Computed values

Ba2Mg(BO3)2 (space group R-3m)
functional: a calculation of Ce³⁺'s light (r2SCAN+U ΔSCF and a learned potential's force constants)
width of each of Ce³⁺'s two emission bands at 300 K: 497 meV

orthorhombic LaLuO₃
functional: a calculation of Ce³⁺'s light (PBEsol ΔSCF and a learned potential's force constants)
width of each of Ce³⁺'s two emission bands at 300 K: 268 meV